DFT results

compound  symmetry  case  method  remark  result  measured
Ba3 Bi2 Na3 Sb1  P31m, No. 157  neutral interstitial O, supercell of 27 atoms  mTASK  -  calculated widest gap near the Fermi level 1.546 eV; calculated gap between filled and empty levels 1.546 eV  -
2H-ZnS  -  -  QSGW  -  calculated widest gap near the Fermi level 4.235 eV; calculated gap between filled and empty levels 4.235 eV  band gap = 3.91 eV (2H, 2 K, gap at Gamma)
titanite-type CaAlTaO₅  -  Ge replacing Al, sublattice concentration 1/4  B3PW91  doubtful: the moment doesn't fit the electron count, so bands are partly filled on this k-mesh  calculated widest gap near the Fermi level 5.132 eV; calculated gap between filled and empty levels 0.000 eV; net spin moment of the cell 0.500 μB; largest spin moment on one atom 0.103 μB  -
Al3 As2 In1 P2  P-4m2, No. 115  -  r2SCAN+rVV10  -  calculated widest gap near the Fermi level 1.612 eV; calculated gap between filled and empty levels 1.612 eV  -
B3 Be3 F4 Li1 O9 Sr3  R3m, No. 160  Cl replacing F (3-fold site), sublattice concentration 1/8  DSH  -  calculated widest gap near the Fermi level 9.064 eV; calculated gap between filled and empty levels 9.064 eV  -
Ga1 In3 P2 Sb2  P1, No. 1  -  HSE  -  calculated widest gap near the Fermi level 0.243 eV; calculated gap between filled and empty levels 0.243 eV  -
wurtz-stannite Ag₂CdSiS₄  -  Zn replacing Cd, sublattice concentration 1/4  HSE  -  calculated widest gap near the Fermi level 2.278 eV; calculated gap between filled and empty levels 2.278 eV  undoped Ag2CdSiS4 (Pmn21): band gap = 2.56 eV (powder, diffuse reflectance)
B2 Ba1 O6 Pb1  R-3, No. 148  S replacing O, sublattice concentration 1/24  HSE  -  calculated widest gap near the Fermi level 3.113 eV; calculated gap between filled and empty levels 3.113 eV  -
Bi1 K2 Na1  P6₃/mmc, No. 194  neutral missing Na atom, supercell of 32 atoms  mBEEF  -  calculated widest gap near the Fermi level 0.235 eV; calculated gap between filled and empty levels 0.000 eV  -
Mg2TiO4  P4122  Bi substituting for Mg (6-fold site), 1 in 8  rSCAN  -  calculated widest gap near the Fermi level 1.652 eV; calculated gap between filled and empty levels 0.304 eV  -
Ge1 La2 Mo1 O8  I-4, No. 82  -  HSE  -  calculated widest gap near the Fermi level 3.917 eV; calculated gap between filled and empty levels 3.917 eV  -
Br1 O4 Y3  Cmcm, No. 63  -  vdW-DF-cx  -  calculated widest gap near the Fermi level 4.339 eV; calculated gap between filled and empty levels 4.339 eV  -
Ba1 O3 Pb1  Imma, No. 74  neutral interstitial Cu, supercell of 30 atoms  HSE  -  calculated widest gap near the Fermi level 0.674 eV; calculated gap between filled and empty levels 0.000 eV  -
Cu3 Nb2 O8  P-1, No. 2  Ba replacing Nb, sublattice concentration 1/4  HSE  not the ground state  calculated widest gap near the Fermi level 2.106 eV; calculated gap between filled and empty levels 2.106 eV; net spin moment of the cell 3 μB; largest spin moment on one atom 0.753 μB  Cu3 Nb2 O8 (P-1): band gap = 2.5 eV (film, 145 nm, 295 K, UV-vis absorption edge)
As1 Ga1 S3 Se1  P1, No. 1  neutral interstitial He, supercell of 36 atoms  AM05  -  calculated widest gap near the Fermi level 1.465 eV; calculated gap between filled and empty levels 1.465 eV  -
hexagonal GaTe  P6₃/mmc, No. 194  Pt replacing Te, sublattice concentration 1/16  r²SCAN  -  calculated widest gap near the Fermi level 0.316 eV; calculated gap between filled and empty levels 0.316 eV  GaTe (P63/mmc): smallest direct gap = 1.45 eV (film, optical transmission)